We ran r2SCAN+SOC on TiPdZnAl(110) (F$\bar{4}$3m, no. 216) (thickness t = 10.9 Å) and found that its calculated energy band gap is 0.00 eV.
We ran PBEsol+SOC on Y$_3$UBi$_4$ (Pm$\bar{3}$m, no. 221) and found that its density of states within about 0.4 eV of the Fermi energy is 0.889 states/eV per atom, its maximum local spin moment is 2.022 μ_B, its highest atom-resolved orbital moment m$_L$ in absolute value is 3.795 μ_B and its formation energy referenced to the Fm$\bar{3}$m phases of UBi and YBi is 3.539 meV/atom.
We ran DFT-r2SCAN on Au6CuSn12 (R-3) and found that its cell volume per atom is 25.6 Å3/atom.
We ran DFT-PBEsol on TaRu$_2$In (P4/mmm, no. 123) and found that its C$_{44}$ is 104.2 GPa, its Poisson's ratio (Voigt–Reuss–Hill average) is 0.317, its polycrystalline longitudinal sound velocity is 5.163 km/s, its transverse wave speed c$_T$ in a polycrystalline solid is 2.675 km/s and its Debye temperature from elastic wave velocities is 354.9 K.
We ran DD-RSH-CAM on Ce substituting for W in scheelite-type BaWO4 (I41/a) (1 in 4) and found that its calculated width of the largest electronic gap close to E$_F$ is 3.554 eV, its net spin magnetic moment per cell is 2 μ_B and its maximum local spin moment is 0.471 μ_B.
When a neutral selenium antisite on the germanium site (Se$_{\mathrm{Ge}}$) in Y$_6$Ge$_2$As$_3$Se (P$\bar{1}$, no. 2) (36-atom supercell, elemental reference states) is calculated with DFT-r2SCAN, the defect formation enthalpy ΔH$_f$ is -3.45 eV.
We ran TM on HfMoFe4 (F-43m) and found that its density of states within about 0.4 eV of the Fermi energy is 1.226 states/eV per atom, its electron spin polarization in an energy window around E$_F$ is 14.47 % and its maximum local spin moment is 1.959 μ_B.
When a neutral Sc interstitial in ScGe (Pnma) (32-atom cell) is calculated with DFT-PBEsol, the density of states within about 0.4 eV of the Fermi energy is 0.541 states/eV per atom.
We ran r2SCAN0+SOC on Te substituting for Cr in C40 CrSi2 (P6222) (16.7% Te) (remark: doubtful: the k-points may have missed a band edge, or a crossing of bands) and found that its calculated width of the largest electronic gap close to E$_F$ is 1.028 eV and its calculated ε(lowest unoccupied) − ε(highest occupied) is 1.028 eV. Measurements on undoped CrSi2 (C40 hexagonal, P6222) find a band gap of 0.35 eV (indirect).
We ran DFT-r2SCAN on magnesium at the titanium position (Mg$_{\mathrm{Ti}}$) in D019 trititanium aluminide (1-in-18 replacement) and found that its substitution energy is 0.93 eV.
When ordered Cs$_{0.5}$Na$_{2.5}$Bi (P3m1, no. 156) is calculated with PET-MAD-S 1.6+D3(BJ) (machine-learned potential), the C$_{44}$ is 6.53 GPa, the Poisson's ratio (Voigt–Reuss–Hill average) is 0.209, the polycrystalline longitudinal sound velocity is 2.688 km/s, the transverse wave speed c$_T$ in a polycrystalline solid is 1.630 km/s and the Debye temperature from elastic wave velocities is 162.9 K.
When UCuPO (P4/nmm, no. 129) is calculated with DFT-PBEsol, the density of states within about 0.4 eV of the Fermi energy is 1.176 states/eV per atom, the electron spin polarization in an energy window around E$_F$ is 82.96 % and the maximum local spin moment is 1.522 μ_B. In the lab, it shows an ordered moment of 2.42 μB (for U, 2 K, neutron powder diffraction).
We ran HSE12s on a freestanding sheet of CrPO$_5$ and found that its ionization potential (IP) is 9.55 eV.
We ran DFT-PBEsol on a (001) film of TiMoAl4 (about 12 Å thick ({001} on the underlying tetragonal axes), with Cu for the outermost Ti) and found that its electron work function is 4.63 eV.
When La2GaSi3 (Fmmm) is calculated with DFT-PBEsol, the formation energy is -0.72 eV per atom.
When WInO$_4$ (Pmmm, no. 47) is calculated with DFT-HSE06 (remark: doubtful: it includes the strain energy of another functional's geometry), the formation energy is -1.70 eV per atom.
We ran DFT (LDA) on the (110) surface of MoNiCu2 (P4mm) (3.7 Å film) and found that its density of states within about 0.2 eV of the Fermi energy is 0.677 states/eV per atom.
We ran MS-B86bl on antimony at the sulfur position (Sb$_{\mathrm{S}}$) in Hg$_2$ZnSTe$_2$ (I$\bar{4}$m2, no. 119) (1-in-5 replacement) (remark: doubtful: it includes the strain energy of another functional's geometry) and found that its substitution energy is 0.59 eV.
When barium at the calcium position (Ba$_{\mathrm{Ca}}$) (next to 5 Ca, 8 Mg and 1 Sc) in Ca$_3$Mg$_4$Sc (P4/mmm, no. 123) (1-in-12 replacement) is calculated with DFT-PBEsol, the length of lattice vector a is 3.753 Å, the lattice parameter c is 16.27 Å, the average distance from the dopant site to its 14 nearest neighbors is 3.693 Å and the change in average atomic volume is 1.854 %.
We ran DFT-PBEsol on the (001) surface of Ti3Zn2O (P4132) (10.1 Å film) and found that its surface energy per unit area is 2.23 J/m^2.
When a neutral vanadium antisite on the gold site in Ag$_2$AuVS$_4$ (I$\bar{4}$2m, no. 121) (periodic cell with 32 atoms) is calculated with DFT (LDA), the density of states within about 0.4 eV of the Fermi energy is 0.350 states/eV per atom, the electron spin polarization in an energy window around E$_F$ is 60.05 %, the net spin magnetic moment per cell is 3.793 μ_B and the maximum local spin moment is 2.079 μ_B.
We ran SevenNet-l3i5 (machine-learned potential) on Sr$_3$Pd$_4$Bi$_2$Sb$_2$ (P$\bar{3}$m1, no. 164) and found that its C$_{44}$ is 18.58 GPa and its Poisson's ratio (Voigt–Reuss–Hill average) is 0.361.
We ran HSE12s on TiSi (titanium monosilicide) (Cmcm, no. 63) and found that its density of states within about 0.2 eV of the Fermi energy is 0.276 states/eV per atom and its average v$_F$ is 3.956 10⁵ m/s.
We ran DFT-PBEsol on a neutral indium antisite on the antimony site (In$_{\mathrm{Sb}}$) (site 3 of 3) in InGa$_5$P$_3$Sb$_3$ (P1, no. 1) (periodic cell with 24 atoms) and found that its calculated ε(lowest unoccupied) − ε(highest occupied) is 0.000 eV.
We ran DFT-r2SCAN on Hf$_5$Bi$_4$(001) (I4/m, no. 87) (thickness t = 5.7 Å) and found that its electron work function is 4.31 eV.
We ran DFT-r2SCAN on Sc3ZrO (Cm) and found that its calculated energy band gap is 0.00 eV.
We ran DFT-r2SCAN on the (11-20) surface of 1T-PdSe2 (P-3m1) (3.8 Å film) and found that its surface energy per unit area is 0.43 J/m^2.
We ran r2SCAN+rVV10 on NbS$_2$Br$_2$ (C2/m, no. 12) and found that its calculated energy band gap is 1.69 eV.
We ran DFT-r2SCAN on bismuth at the cadmium position (Bi$_{\mathrm{Cd}}$) in Cd$_2$MnSbO$_6$ (C2/m, no. 12) (1-in-8 replacement) (remark: not the ground state) and found that its length of lattice vector a is 9.630 Å, its cell length b is 5.475 Å, its lattice parameter c is 5.353 Å, its average distance from the dopant site to its 5 nearest neighbors is 2.374 Å and its change in average atomic volume is 1.949 %.
We ran rVV10 on a freestanding sheet of TiHfTaSe$_6$ (Cm, no. 8) (1L) and found that its cleaving energy is 0.44 J/m^2.
We ran DFT-r2SCAN on LaFeIrSi$_2$(100) (I$\bar{4}$m2, no. 119) (thickness t = 10.2 Å) (remark: doubtful) and found that its calculated energy band gap is 0.00 eV.
When CuBC$_4$N$_4$ (copper(I) tetracyanoborate) (P$\bar{4}$3m, no. 215) is calculated with DFT-HSE06, the calculated width of the largest electronic gap close to E$_F$ is 4.852 eV and the calculated ε(lowest unoccupied) − ε(highest occupied) is 4.852 eV.